We ran DFT-PBEsol on BaF2 in Fm-3m (constrained to the SrF2 lattice) (remark: doubtful; without LO-TO splitting) and found that its highest phonon wavenumber at q = 0 (without LO–TO splitting) is 340 cm^-1. In experiments on unstrained BaF2 (fluorite, Fm-3m), the highest zone-centre phonon is 240.9 cm⁻¹ (single crystal, 300 K, Raman spectroscopy).
We ran DFT-PBE on TiSi in Cmmm (-3.6% uniaxial deformation along [001]) (remark: without LO-TO splitting) and found that its highest phonon wavenumber at q = 0 (without LO–TO splitting) is 373 cm^-1.